| formula | space group | case | functional | result | measured |
|---|---|---|---|---|---|
| B1 Mo1 Nb1 (170) surface | Cmcm, orthorhombic | - | r2SCAN | surface energy 3.32 J/m2 | - |
| Ba2 Ga1 Rh1 (0001) surface | R3m, rhombohedral | - | r2SCAN | adsorption energy of whole N2 in r2SCAN -0.34 eV | - |
| Hf2 N3 Ti1 | I4/mmm, tetragonal | interstitial H atom | r2SCAN | binding energy of one added H atom -1.66 eV; volume that one added H atom takes up 3.1 Å³; change of the cell's net moment with one H atom added 0.00 μB | - |
| MnP-type PtGe | - | - | r2SCAN | elongation of the equilibrium shape 1.03; flatness of the equilibrium shape 1.16; share of the equilibrium shape on its main form of face 35 %; mean surface energy of the equilibrium shape 1.053 J/m²; formation energy of a 5 nm particle -0.332 eV per atom; sphericity of the equilibrium shape 0.93 | - |
| Al3 Ge2 O14 Sb1 Sr3 | P321, trigonal | - | HSE06 | least vertical distance from the electrons' band to the next, near its edge, in HSE06, up to 5 eV 2.28 eV | - |
| Fe8 Hf3 Mn1 (01$\bar{1}$2) surface | P3m1, trigonal | - | r2SCAN | surface energy 2.55 J/m2 | - |
| Ca18ScGa17Se18S27 | P3m1 | - | HSE06 | calculated band gap 1.96 eV | - |
| Ge2 La1 Mg4 | P4$_{2}$/mnm, tetragonal | - | r2SCAN | volume 22.2 Å³/atom | - |
| Cd1 Se1 | Fm$\bar{3}$m, cubic | - | r2SCAN | density 6.92 g/cm³; cohesive energy 2.46 eV/atom; states at Fermi level 0.038 per eV per atom | Cd1 Se1 (P63mc): density 5.66 g/cm³, cohesive energy 2.46 eV per atom (Born-Haber cycle) |
| Ag2MnF6 | P-3m1 | - | r2SCAN | calculated least direct gap 2.33 eV | - |
| TiGaAl2 | P4/mmm | - | r2SCAN | bulk modulus 115 GPa | - |
| Mg31 O32 Ti1 | Pm$\bar{3}$m, cubic | - | r2SCAN0 | density 3.72 g/cm³; energy above competing phases 12 meV/atom | - |
| Al1 Sb1 | - | - | HSE06+D3 | calculated least direct gap 2.63 eV; calculated band gap with spin-orbit coupling 1.48 eV; density 4.38 g/cm³; energy above competing phases -179 meV/atom | smallest direct gap 2.22 eV (zincblende, 298 K, electroreflectance), band gap 1.58 eV (indirect), density 4.26 g/cm³ (300 K) |
| Mn1 Ni2 (118) surface | I4$_{1}$/amd, tetragonal | - | r2SCAN | surface energy 2.22 J/m2 | - |
| Al2 Si1 Te1 | P$\bar{4}$m2, tetragonal | - | r2SCAN+rVV10 | formation energy -0.17 eV/atom | - |
| In1 Na1 S2 | R$\bar{3}$m, rhombohedral | - | HSE06 | volume 21.0 Å³/atom | volume 20.76 Å³/atom (diffraction) |